Computed values

When Ta2WGe3Si3 (C2) is calculated with optB88-vdW (remark: doubtful: it includes the strain energy of another functional's geometry), the formation energy is -0.04 eV/atom.
When Sc5RuAl4 (P4/mmm) is calculated with optPBE-vdW (remark: doubtful: it includes the strain energy of another functional's geometry), the formation energy is -0.53 eV/atom.
When TaMo2C2 (P4/mbm) is calculated with HSE06 (remark: doubtful: it includes the strain energy of another functional's geometry), the formation energy is 0.21 eV/atom.
We ran r²SCAN on MgZn4Cd3S2Se2Te4 (P1) and found that its formation energy is -0.75 eV/atom.
When Pt3Sn2 (Pnma) is calculated with PET-OMat-S (machine-learned potential), the formation energy is -0.42 eV/atom.
We ran GGA-PBEsol on In2Ga6As2Bi3Sb3 (C2) and found that its formation energy is -0.06 eV/atom.
We ran GGA-PBEsol on Ba2Zn (I4/mmm) and found that its formation energy is -0.12 eV/atom.
Experiment gives PtSi (Pnma) a formation enthalpy of -120 kJ/mol (298.15 K). When PtSi (I4/mcm) is calculated with MS-PBEl (remark: doubtful: it includes the strain energy of another functional's geometry), the formation energy is -0.55 eV/atom.
We ran GGA-PBEsol on HfWTi2O8 (P-4m2) and found that its formation energy is -2.87 eV/atom.
We ran SevenNet-0 (machine-learned potential) on Ta5Pd (P4/mmm) and found that its formation energy is -0.15 eV/atom.
When RaSr2S3 (P-3m1) is calculated with HSE06, the formation energy is -2.24 eV/atom.
When Ca3Ag2Ga (P4/mmm) is calculated with LDA, the formation energy is -0.39 eV/atom.
When Sc3MnNi6Cu6 (R3) is calculated with r²SCAN, the formation energy is -0.21 eV/atom.
We ran GGA-PBEsol on CaAgGa4 (C2/m) and found that its formation energy is -0.28 eV/atom.
When ZnGeAs2 (I-42d) is measured, the formation enthalpy is -73.2 kJ/mol. When chalcopyrite ZnGeAs2 (I-42d) is calculated with LDA (remark: doubtful: it includes the strain energy of another functional's geometry), the formation energy is -0.13 eV/atom.
We ran MS-B86bl on MoPt2Se4STe (P1) (remark: doubtful: it includes the strain energy of another functional's geometry) and found that its formation energy is -0.25 eV/atom.